Simulation summary

With PBE, we obtain for HfTi2Si2 (#139) (+2.4% biaxial strain in (110), no Poisson relaxation) a calculated electronic band gap of 0.00 eV.

Calculations on ordered In0.5Ga0.5S (#156) (same cell size and shape as InGaSe2) with HSE06@PBE yield a calculated electronic band gap of 1.28 eV.

Calculations on tetragonal PbTiO3 (same cell size and shape as BaTiO3) with GW (G₀W₀@PBE) yield a calculated electronic band gap of 3.37 eV.

Measurements on unstrained La2Ti2O7 (monoclinic perovskite, P21) find a band gap of 3.8 eV. Calculations on La2Ti2O7 (#36) ([010], [100] shear strain component = +3.6%) with PBE yield a calculated electronic band gap of 2.86 eV.

In experiments on NaSbO3 (R-3), the band gap is 3.6 eV (ilmenite). With HSE06@PBE, we obtain for brizziite (NaSbO3) a calculated electronic band gap of 4.53 eV.

Measurements on BeSe (F-43m) find a band gap of 4.3 eV (adamantine, 300 K). With HSE06, we obtain for zinc blende BeSe a calculated electronic band gap of 3.49 eV.

Calculations on LiScZn2O4 (#123) with PBEsol yield a calculated electronic band gap of 0.00 eV.

In the lab, AlN (wurtzite, P63mc) shows a band gap of 6.02 eV (298 K). With PBE, we obtain for layered hexagonal AlN (#194) a calculated electronic band gap of 3.28 eV.

Experimentally, CaF2 (Fm-3m) has a band gap of 12.0 eV (298 K). Calculations on CaF2 (#225) with B3LYP yield a calculated electronic band gap of 9.77 eV.

With AM05, we obtain for Hf2Si2PI (#99) (uniaxial strain ε = -1% along [001]) a calculated electronic band gap of 0.00 eV.

Calculations on Sc6Y2CN (#225) with r²SCAN yield a calculated electronic band gap of 0.00 eV.

In experiments on In3PAs2 (alloy, F-43m), the band gap is 0.7 eV (0 K, transmission edge and photoluminescence). Calculations on In3PAs2 (#44) with PBEsol+D3(BJ) (remark: doubtful: so small a gap may close between the k-points) yield a calculated electronic band gap of 0.10 eV.

With PBE+D4, we obtain for β-NaS (+1% uniaxial deformation along [0001], cell otherwise fixed) a calculated electronic band gap of 1.14 eV.

When MgO (Fm-3m) is measured, the band gap is 7.6 eV. Calculations on rock salt MgO with GW (G₀W₀@LDA) yield a calculated electronic band gap of 7.15 eV.

Calculations on Sr2HfPbO6 (#87) (same cell size and shape as Sr2HfRuO6) with HSE06 yield a calculated electronic band gap of 4.70 eV.

Calculations on HfNiGe2 (Pmn21) with LAK yield a calculated electronic band gap of 0.00 eV.